First-principles data

formula  symmetry  functional  remark  E<sub>f</sub> [eV per atom]  observed
monoclinic ordered Sn<sub>0.75</sub>Si<sub>0.25</sub>O<sub>2</sub>  C2, No. 5  DFT (PBE)  doubtful: it includes the strain energy of another functional's geometry  -1.7  -
wurtzite GaP  P63mc  DFT (PBEsol)  -  -0.4  GaP (F-43m): formation enthalpy -103.2 kJ/mol (298 K, tin solution calorimetry)